When tetragonal lanthanum vanadate ((100) plane strained biaxially by +3%) is calculated with HSE, the calculated smallest direct gap is 4.447 eV.
When tetragonal Al4NSb3 in P-4m2 is calculated with DFT-LDA, the volume is 22.3 Å³/atom.
We ran WC on wurtzite aluminum phosphide in P63mc and found that its hole mass (harmonic mean over directions) is 0.456 m_e.
When TiGe in Fm-3m (on the lattice of ZrGe) is calculated with GGA-PBE, the density of states within about 0.2 eV of the Fermi level is 0.381 states/eV per atom and the mean Fermi velocity is 3.213 10⁵ m/s.
We ran PBE+U on Gd2SnGe6 in C2/m and found that its magnetic moment is 0.00 μB/atom.
We ran DFT-LDA on 1T-TiTe2 in P-3m1 (+2.4% uniaxial strain along [1-100]) and found that its volume is 25.7 Å³/atom. In experiments on unstrained TiTe2 (P-3m1), the volume is 26.76 Å³/atom (diffraction).
When hexagonal PbZnSe2 in P63mc is calculated with GGA-PBEsol, the electron effective mass is 0.86 m_e.
When LiBiMnO4 in Imma is calculated with PBE+U, the volume is 13.7 Å³/atom.